First-principles data

Sc2S3 (Fddd), -1.2% biaxial strain in the (001) plane by r2SCAN → computed lowest direct bandgap 1.291 eV [experimental value: unstrained Sc2S3 (Fddd): band gap = 2.53 eV (powder, diffuse reflection spectroscopy)]
Mg4Na3Y (No. 123) by PBEsol+U → computed E_gap 0.00 eV
Mg6O8Pb (No. 225) by r2SCAN → computed lowest direct bandgap 2.877 eV
MgAg2SiTe4 (I-42m), -1.5% uniaxial strain along [110] by M08-SO → computed E_gap 2.98 eV